Task: estimate the GFN1-xTB (tight binding) result for B3N2P in Cm, no. 8 (under uniaxial strain of +1.2% in the [010] direction).
Answer: calculated energy gap 2.6 eV

Task: estimate the r2SCAN result for ordered YSc1.5AlIn0.5N4 in Pmm2, no. 25.
Answer: CBM effective mass 0.36 m_e

Q: What does PBE+D3(BJ) give for Hf2SSe2Te in P3m1 (at 1 GPa)?
A: The volume change is -2.665 %.

Q: What does PBE give for PbBi in P-6m2?
A: The density ρ is 10.84 g/cm³, the average nearest-neighbor distance is 3.490 angstrom, the a-axis lattice constant is 3.490 angstrom, the lattice parameter c is 6.046 angstrom and the d_min(Pb–any atom) is 3.490 angstrom.

Q: What does LDA give for AgGaSSe in Pm, no. 6?
A: The DOS near EF (about ±0.2 eV) is 0.363 states/eV per atom.

Q: What does r2SCAN give for ScAl3O6 in Cm (+1.2% biaxial strain in the (100) plane)?
A: The a-axis lattice constant is 12.05 angstrom, the cell parameter along the b axis is 3.053 angstrom, the lattice parameter c is 5.824 angstrom, the density ρ is 3.539 g/cm³, the average nearest-neighbor distance is 1.816 angstrom and the distance from aluminum to the closest atom in its first coordination shell is 1.759 angstrom.

Q: What does GW (G0W0 from LDA) give for tetragonal BiBrO?
A: The calculated direct band gap is 3.668 eV.
In the lab, it shows a smallest direct gap of 3.0 eV (293 K, optical absorption).

Q: What does r2SCAN give for Ge3O8Ti in P2/m, no. 10?
A: The average volume per atom is 10 Å3/atom.

Q: What does r²SCAN+rVV10 give for Hf2MoN4Zr in P3m1, no. 156 ((0001) in-plane biaxial strain of +2%)?
A: The DOS near EF (about ±0.2 eV) is 0.316 states/eV per atom.

Q: What does PBEsol give for NiSi4Ti in P2/c, no. 13 (pressurized to 5 GPa)?
A: The average volume per atom is 13 Å3/atom.

Task: estimate the PBEsol result for CoMo6Pt in Pm-3, no. 200 (remark: doubtful).
Answer: maximum local spin moment 1.019 Bohr magnetons

Task: estimate the PBEsol result for 2H-Ge (under uniaxial strain of +1.6% in the [11-20] direction) (remark: without LO-TO splitting).
Answer: highest phonon wavenumber at q = 0 (without LO–TO splitting) 284 cm-1
When unstrained Ge (4-layer polytype, P63/mmc) is measured, the highest zone-centre phonon is 299 cm⁻¹ (powder, Raman).

Task: estimate the PBE+D3(BJ) result for ordered Cd0.5Hg0.5Se0.5Te0.5 in P3m1, no. 156 ((0001) in-plane biaxial strain of -1%).
Answer: average volume per atom 32 Å3/atom

Q: What does PBE give for IrRu in P-6m2, no. 187 ((0001) in-plane biaxial strain of -2%)?
A: The calculated energy gap is 0.0 eV.

Q: What does PBE give for CN3RuV3 in P3m1, no. 156?
A: The DOS near EF (about ±0.2 eV) is 0.563 states/eV per atom.

Q: What does PBE+D3(BJ) give for trigonal Se in P3221 (at 1.5 GPa)?
A: The density ρ is 5.660 g/cm³, the average nearest-neighbor distance is 2.456 angstrom and the d_min(Se–any atom) is 2.456 angstrom.
In experiments on Se (hexagonal chains, P3121) at ambient pressure, the density is 4.81 g/cm³ (298 K).

Q: What does PBEsol give for a 2D sheet of NbReS4 (strained +0.8% along both in-plane axes)?
A: The VBM depth below vacuum is 5.7 eV.

Q: What does MACE-MPA-0+D3(BJ) (machine-learned potential) give for GeP2Pb in R3m, no. 160?
A: The ΔEf is 0.2 eV per atom.

Task: estimate the PBEsol result for ordered MgGe0.5Si0.5N2 in P21, no. 4 ((010) in-plane biaxial strain of +1%).
Answer: average volume per atom 11 Å3/atom

Task: estimate the PBE+D3(BJ) result for S4Se4Sn3Zr in P3m1, no. 156 ((0001) in-plane biaxial strain of +1.2%).
Answer: calculated energy gap 0.3 eV

Q: What does rigid-ion Morse (force field) give for TiGeSiO6 in P2 (remark: without LO-TO splitting)?
A: The highest phonon wavenumber at q = 0 (without LO–TO splitting) is 1052 cm-1.

Q: What does PBEsol give for BiNbO6Sr2 in Pmm2, no. 25 (pressurized to 8 GPa)?
A: The harmonic mean of the directional hole effective masses is 0.432 m_e.

Task: estimate the r2SCAN result for ordered SnS0.5Te0.5 in P4/mmm, no. 123.
Answer: average volume per atom 29 Å3/atom

Task: estimate the PBEsol result for ordered Zr0.25Ti0.75N in R-3m, no. 166 ((0001) in-plane biaxial strain of -0.8%).
Answer: a-axis lattice constant 3.015 angstrom, lattice parameter c 29.98 angstrom, density ρ 6.140 g/cm³, average nearest-neighbor distance 2.124 angstrom, distance from zirconium to the closest atom in its first coordination shell 2.238 angstrom and longest Zr–X distance (X = first-shell neighbor) 2.238 angstrom